Hg4SSeTe2 (I-42m), under uniaxial strain of -1.2% in the [110] direction / r2SCAN meta-GGA / volume: 31 A^3/atom
Al5Sn (Cmmm) / DFT (PBEsol) / volume: 18 A^3/atom
RbNa2TaSe4 (I-42m), pressure: 8 GPa / PET-OMat-S (machine-learned potential) / volume: 25 A^3/atom
LaIr2B2N (I4/mmm), under uniaxial strain of +1.6% in the [001] direction / SevenNet-0 (machine-learned potential) / volume: 13 A^3/atom
Mn2F3I (Cm) / r2SCAN+rVV10 (remark: not the ground state) / volume: 21 A^3/atom
Fe3PtB2 (Fmm2) / DFT (PBEsol) / volume: 10 A^3/atom
BaVBiO6 (P312) / r2SCAN meta-GGA / volume: 16 A^3/atom
Ba2SbH (P4/nmm) / DFT (PBEsol) / volume: 31 A^3/atom
Ag2NaTa3O9 (P-3m1) / DFT (PBEsol) / volume: 12 A^3/atom
BaCuGaSi2 (I-4m2) / DFT (PBEsol) / volume: 19 A^3/atom
Mg2V2O7 (C2/m), -0.5% equibiaxial strain in (100) / DFT (PBEsol) / volume: 12 A^3/atom [measured: unstrained Mg2V2O7 (P-1): volume 12.13 Å³/atom (diffraction)]
CuSn2GaO4 (C2/m), under uniaxial strain of +1% in the [001] direction / HSE06 hybrid DFT / volume: 15 A^3/atom